Calculated properties

At the r2SCAN level, Ga₂AlInP₂Sb₂ (space group P1) shows a calculated band gap of 1.30 eV.
According to HSE06, ZnGeSe (space group P3m1) has a calculated band gap of 0.00 eV.
In the lab, SnCs2Cl6 (cubic vacancy-ordered perovskite, Fm-3m) shows an optical gap of 4.4 eV (powder, optical absorption). According to PBEsol, SnCs₂Cl₆ (space group P3̄m1) has a calculated band gap of 2.58 eV.
At the HSE06 level, Sn₂In₃RhLa₃(101̄0) (space group P6̄2m) (13.3 Å film) shows a calculated band gap of 0.00 eV.
At the HSE06 level, CoCuK₂H₆(112̄0) (space group P3̄m1) (11.1 Å film) shows a calculated band gap of 2.44 eV.
At the rMGGAC level, a sheet of SbSe2 (space group C2/m) (2 layers) shows a calculated band gap of 1.63 eV.
At the PBEsol level, CoFe₄(101̄0) (space group P3̄m1) (4.2 Å film) (remark: doubtful) shows a calculated band gap of 0.00 eV.
At the optB88-vdW level, CrAg₂Br₆ (space group R3̄) shows a calculated band gap of 0.00 eV.
According to vdW-DF2, In₂Al₃As₂Sb₃ (space group Cm) has a calculated band gap of 0.40 eV.
At the HSE06 level, VRb₂Se₅(001) (space group C2) (4.9 Å film) (remark: not the ground state) shows a calculated band gap of 2.32 eV.
According to HSE06, Ag₂RbCl₃ (space group Immm) has a calculated band gap of 2.95 eV.
At the HSE06 level, the (110) surface of NbCoGe (space group F-43m) (18.0 Å film) shows a calculated band gap of 0.35 eV.
At the HSE06 level, CaB₂C₂(100) (space group I4/mcm) (8.0 Å film) shows a calculated band gap of 2.31 eV.
At the HSE06 level, a (10-10) film of Mg2Eu (about 11 Å thick, with Ca for the outermost Eu) shows a calculated band gap of 0.00 eV.
According to r2SCAN+SOC, Zn₈Pd(100) (space group I4/mmm) (8.1 Å film) has a calculated band gap of 0.00 eV.
According to ωB97X, Tl2TeCl4IBr (space group I4) has a calculated band gap of 6.79 eV.
According to r2SCAN, the (100) surface of GaAl4AsSb4 (space group Imm2) (6.4 Å film) has a calculated band gap of 0.38 eV.
As measured, bulk OsSi2 (Cmce) has a band gap of 1.4 eV (thermal activation of high-temperature resistivity). According to r2SCAN, the (110) surface of OsSi2 (space group Cmce) (9.5 Å film) has a calculated band gap of 0.00 eV.
At the PBEsol level, a (100) film of Ga₄Ti₂La (about 14 Å thick (on the ordered crystal's own axes), with Zn for the outermost Ga) shows a calculated band gap of 0.00 eV.
At the HSE12s level, a (101) film of Ra₂TeH₂ (about 8 Å thick (on the ordered crystal's own axes), with I for the outermost H) shows a calculated band gap of 2.79 eV.
According to HSE06, a (001) film of WNb₂ (about 10 Å thick, with Si for the outermost Nb) has a calculated band gap of 0.00 eV.
According to HISS, Al₃Ag₅(112̄0) (space group R3m) (7.3 Å film) has a calculated band gap of 0.00 eV.
According to r2SCAN+SOC, the (010) surface of Sc3MoN4 (space group P2/c) (12.4 Å film) (remark: doubtful: the gap is so narrow that the bands may be crossed or inverted) has a calculated band gap of 0.04 eV.
At the PBE0 level, Ba2Ag2HfS5 (space group P-1) shows a calculated band gap of 1.78 eV.
According to HSE06, Ga₂PtY₂ (space group C2/m) has a calculated band gap of 0.00 eV.
At the HSE06 level, a (001) film of Sc₃GeS₂ (about 11 Å thick ({110} on the underlying cubic axes), with Y for the outermost Sc) shows a calculated band gap of 0.00 eV.
At the HSEsol level, CuCoRu₂ (space group P6̄m2) shows a calculated band gap of 0.00 eV.
According to HISS, a sheet of Mo₃Ta₂S₁₀ (space group Cm) (1 layer) has a calculated band gap of 0.00 eV.
According to HSE06, K₄Rb₈AsP₃ (space group Imm2) has a calculated band gap of 0.57 eV.
At the DD-RSH-CAM level, TaCu₂LiSe₄ (space group P4̄2m) shows a calculated band gap of 3.00 eV.
According to HSE06, the (010) surface of CaMg2S3 (space group Immm) (13.5 Å film) has a calculated band gap of 4.15 eV.
According to HSE06, the (110) surface of V5Mo4Rh (space group P4/mmm) (6.4 Å film) has a calculated band gap of 0.00 eV.